{"compound": "ilmenite MgTiO3", "system": "uniaxially strained by -1.5% along [0001]", "method": "B3PW91", "computed electronic band gap [eV]": 5.6, "measured": "unstrained MgTiO3 (geikielite, R-3): band gap 3.7 eV"}
{"compound": "ZrVN2", "space_group": "P3m1", "method": "PET-OMat-S (machine-learned potential)", "E_f [eV/atom]": -1.4}
{"compound": "rhombohedral InAlZnO4", "space_group": "R3m", "method": "B3LYP", "computed electronic band gap [eV]": 4.0}
{"compound": "trigonal TaNbInC", "space_group": "P-3m1", "method": "PBEsol", "near-Fermi-level density of states (DOS, window half-width ≈ 0.2 eV) [states/eV per atom]": 0.420, "Voigt–Reuss–Hill shear modulus [GPa]": 109.2, "Young's modulus (Voigt–Reuss–Hill average) [GPa]": 272.4, "elastic stiffness constant C11 [GPa]": 321.3, "elastic stiffness constant C12 [GPa]": 88.34, "elastic stiffness constant C13 [GPa]": 125.7}
{"compound": "trigonal ScAgSe2", "space_group": "P-3m1", "system": "+2.25% (10-10) biaxial strain", "method": "AM05", "CBM effective mass [m_0]": 0.43}
{"compound": "orthorhombic AgFe2SbTe4", "space_group": "Aem2", "system": "+2.4% (001) biaxial strain", "method": "HSE06", "remark": "doubtful", "computed electronic band gap [eV]": 0.3}
{"compound": "tetragonal ZnCdSi2As4", "space_group": "I-4", "method": "r2SCANh", "computed Eg^dir [eV]": 1.849}
{"compound": "VMo2", "space_group": "I4/mmm", "method": "OFR2", "near-Fermi-level density of states (DOS, window half-width ≈ 0.2 eV) [states/eV per atom]": 0.512, "mean Fermi speed [10⁵ m/s]": 6.859}
{"compound": "SrCu2GeSb2", "space_group": "P-3m1", "system": "+2% biaxial strain in the (0001) plane, other dimensions held", "method": "HSE06", "near-Fermi-level density of states (DOS, window half-width ≈ 0.2 eV) [states/eV per atom]": 0.062, "energy relative to the unstrained structure [meV/atom]": 8.503, "average in-plane stress (tensile positive) [GPa]": 2.814}
{"compound": "rhombohedral Zr2Mo2CrC5", "space_group": "R3m", "system": "uniaxially strained by +1% along [0001]", "method": "r2SCAN", "near-Fermi-level density of states (DOS, window half-width ≈ 0.2 eV) [states/eV per atom]": 0.245, "near-EF spin polarization [%]": 6.35, "largest on-site spin moment [μ_B]": 2.243, "energy relative to the unstrained structure [meV/atom]": 1.336, "axial stress under uniaxial loading (tensile positive) [GPa]": 3.796}
{"compound": "CO2-III", "space_group": "Cmce", "method": "LDA", "volume per atom [Å³/atom]": 12, "measured": "CO2 (Pa-3): volume 14.82 Å³/atom (150 K, diffraction)"}
{"compound": "orthorhombic MnFe3N4", "space_group": "Pmm2", "method": "r2SCAN", "volume per atom [Å³/atom]": 9}